Computed values

Mn2B (I4/mcm, No. 140), (101) facet, thickness t = 4.8 Å by BLYP (remark: doubtful) → D(E) averaged from about 0.2 eV below to about 0.2 eV above EF 1.329 states/eV per atom
orthorhombic PtSi (Pnma, No. 62), (010) facet, thickness t = 7.2 Å by revPBE → D(E) averaged from about 0.2 eV below to about 0.2 eV above EF 0.368 states/eV per atom
WGe (P213, No. 198), (001) facet, thickness t = 5.0 Å by GGA-PBE → D(E) averaged from about 0.2 eV below to about 0.2 eV above EF 0.553 states/eV per atom
Ru (Fm-3m) by GGA-PBE → D(E) averaged from about 0.2 eV below to about 0.2 eV above EF 1.052 states/eV per atom, ⟨vF⟩ 6.956 10⁵ m/s
ZrTiN (Pmn21), (100) surface, 4.8 Å film by GGA-PBE → D(E) averaged from about 0.2 eV below to about 0.2 eV above EF 1.019 states/eV per atom
TaWS4 (Pmma), sheet, 4 layers by optB88-vdW → D(E) averaged from about 0.2 eV below to about 0.2 eV above EF 0.436 states/eV per atom
beta-NiAs2, (100) facet, thickness t = 11.7 Å by DFT-LDA → D(E) averaged from about 0.2 eV below to about 0.2 eV above EF 0.312 states/eV per atom
ordered PtGe0.5Si0.5 (Pmn21, No. 31) by rSCAN → D(E) averaged from about 0.2 eV below to about 0.2 eV above EF 0.224 states/eV per atom
B2 PdAl (Pm-3m) by r²SCAN → D(E) averaged from about 0.2 eV below to about 0.2 eV above EF 0.305 states/eV per atom, ⟨vF⟩ 10.94 10⁵ m/s
W3Ge2Si4 (C2/m, No. 12) by GGA-PBEsol → D(E) averaged from about 0.2 eV below to about 0.2 eV above EF 0.114 states/eV per atom
In4GaBi5 (I-4m2) by GGA-PBE (remark: doubtful) → D(E) averaged from about 0.2 eV below to about 0.2 eV above EF 0.136 states/eV per atom
2H-TaS2, ultrathin sheet, 2-layer slab by r2SCAN+D3(BJ) → D(E) averaged from about 0.2 eV below to about 0.2 eV above EF 0.760 states/eV per atom
Co2B (I4/mcm), (101) surface, 4.8 Å film by GGA-PBEsol → D(E) averaged from about 0.2 eV below to about 0.2 eV above EF 1.284 states/eV per atom, spin polarization P close to the Fermi level -64.94 %, maximum site-projected spin moment 1.204 μ_B
MnSiSb2 (P3m1, No. 156), (11-20) facet, thickness t = 6.0 Å by DFT-LDA → D(E) averaged from about 0.2 eV below to about 0.2 eV above EF 0.422 states/eV per atom, spin polarization P close to the Fermi level 37.46 %, maximum site-projected spin moment 4.214 μ_B
LaMnAs, (100) film, about 8 Å thick (on the ordered crystal's own axes), with Pr for the outermost La by GGA-PBEsol → D(E) averaged from about 0.2 eV below to about 0.2 eV above EF 1.733 states/eV per atom, spin polarization P close to the Fermi level 52.05 %, maximum site-projected spin moment 2.120 μ_B
AgCuS2 (P21/c), (010) surface, 7.2 Å film by GGA-PBEsol → D(E) averaged from about 0.2 eV below to about 0.2 eV above EF 0.566 states/eV per atom
NiAl2 (Immm, No. 71), (001) facet, thickness t = 4.0 Å by r²SCAN → D(E) averaged from about 0.2 eV below to about 0.2 eV above EF 0.748 states/eV per atom
NbB, thin (001)-oriented layer, film thickness ~8 Å by DFT-LDA (remark: doubtful) → D(E) averaged from about 0.2 eV below to about 0.2 eV above EF 0.270 states/eV per atom
HfSn2 (P6222) by GGA-PBE → D(E) averaged from about 0.2 eV below to about 0.2 eV above EF 0.399 states/eV per atom
ordered NiSb0.5As0.5 (P-6m2, No. 187), (11-20) facet, thickness t = 11.3 Å by DFT-LDA → D(E) averaged from about 0.2 eV below to about 0.2 eV above EF 0.594 states/eV per atom
NiSi, thin (001)-oriented layer, film thickness ~8 Å by r²SCAN → D(E) averaged from about 0.2 eV below to about 0.2 eV above EF 0.482 states/eV per atom
NiAl (R-3m, No. 166), (11-20) facet, thickness t = 8.2 Å by DFT-LDA → D(E) averaged from about 0.2 eV below to about 0.2 eV above EF 0.590 states/eV per atom
CaHgSb (P-62m, No. 189), (10-10) facet, thickness t = 13.8 Å by GGA-PBEsol (remark: doubtful) → D(E) averaged from about 0.2 eV below to about 0.2 eV above EF 0.276 states/eV per atom
CaMnSi (P4/nmm, No. 129) by DFT-LDA → D(E) averaged from about 0.2 eV below to about 0.2 eV above EF 0.696 states/eV per atom, spin polarization P close to the Fermi level -27.72 %, maximum site-projected spin moment 2.358 μ_B [lab value: ordered moment = 3.27 μB (powder, for Mn, neutron diffraction)]